AlGa2NAs2 [Imm2, #44], +1.5% uniaxial strain along [100] / GAM / cell volume per atom 19.5 Å³/atom
TlScF6 [R-3, #148], at 5 GPa / HISS / cell volume per atom 13.4 Å³/atom
InTiPt6 [P4/mmm, #123] / DFT (PBEsol) / cell volume per atom 15.3 Å³/atom
Ga3Al5As8 [P3m1, #156] / DFT (PBEsol) / cell volume per atom 22.8 Å³/atom
CSe [Pnma], at 1.5 GPa / vdW-DF2 / cell volume per atom 26.2 Å³/atom
YScSb2 [R-3m, #166] / PET-OMAD-S (machine-learned potential) / cell volume per atom 26.5 Å³/atom
MgIn2PbCl6 [R3, #146] / HSE06 hybrid DFT / cell volume per atom 29.8 Å³/atom
ScAl5N6 [P3m1, #156] / TM / cell volume per atom 11.0 Å³/atom
GaAlP2 [P-4m2, #115], -0.8% biaxial strain in the (110) plane / DFT (PBEsol) / cell volume per atom 20.1 Å³/atom
RbSrCaO6I [R3, #146], at 5 GPa / rev-vdW-DF2 / cell volume per atom 15.7 Å³/atom
BeTe [P42/mnm] / r²SCAN+rVV10 / cell volume per atom 23.6 Å³/atom
CaGaN [P4/mmm, #123] / r²SCAN-L / cell volume per atom 16.4 Å³/atom; vs experiment: CaGaN (P4/nmm): volume 16.05 Å³/atom (diffraction)
TiNb2AlC2 [P63/mmc] / LAK / cell volume per atom 13.5 Å³/atom
MgLaY [I4mm] / r²SCAN+SOC / cell volume per atom 31.4 Å³/atom
CdHg3S2Te2 [Amm2] / PET-OMAD-S (machine-learned potential) / cell volume per atom 29.6 Å³/atom
Mg3Y6Cu2Ni [Cmmm, #65], +1% biaxial strain in the (010) plane / HSE06 hybrid DFT / cell volume per atom 24.7 Å³/atom
sulvanite-type copper vanadium telluride / r2SCAN meta-GGA / cell volume per atom 25.8 Å³/atom
Sn2SeS3 [R-3m, #166], +1.2% biaxial strain in the (0001) plane / r2SCAN meta-GGA / cell volume per atom 25.0 Å³/atom
MgZnO2 [P-6m2, #187], at 4.5 GPa / DFT (PBEsol) / cell volume per atom 10.9 Å³/atom
TiWIr6 [P4/mmm] / r²SCAN+rVV10 / cell volume per atom 14.3 Å³/atom
Rb2PdF2IBr [Pm, #6] / SevenNet-0 (machine-learned potential) / cell volume per atom 30.5 Å³/atom
HgSiS [Pmn21, #31] / DFT-LDA / cell volume per atom 19.8 Å³/atom
gallium monoxide [Immm, #71], at 4 GPa / DFT (PBEsol) / cell volume per atom 12.9 Å³/atom
Ca2Ag5AuGa4 [Immm, #71] / HSE06 hybrid DFT / cell volume per atom 19.9 Å³/atom